Computed values

crystal  symmetry  case  theory  remark  result  expt.
K3NiO2  P42/mnm, no. 136  neutral vacancy on the K sublattice (12-fold site), 24-atom supercell  PBE0  doubtful  calculated largest gap near EF 2.079 eV  -
Pb2Cd5Te7  P1, no. 1  neutral vacancy on the Te sublattice (site 7 of 7), 28-atom supercell  PBEsol  -  calculated largest gap near EF 1.014 eV; calculated energy gap between occupied and unoccupied states 1.014 eV  -
Ni3V2O8  Cmce  N substituting for O (site 2 of 3), 1 in 16  HSE06  -  calculated largest gap near EF 1.290 eV; calculated energy gap between occupied and unoccupied states 1.212 eV; total spin magnetic moment of the cell 11 μB; largest on-site spin moment 1.699 μB  undoped Ni3V2O8 (Kagome staircase, commensurate antiferromagnetic state, Cmce): band gap = 2.35 eV (single crystal, 1.6 K, optical absorption)
RbPbAs  P63mc, no. 186  neutral vacancy on the As sublattice, 24-atom supercell  HSE06  doubtful: the cell, or its vacuum, may be too small for this result  calculated largest gap near EF 0.412 eV  -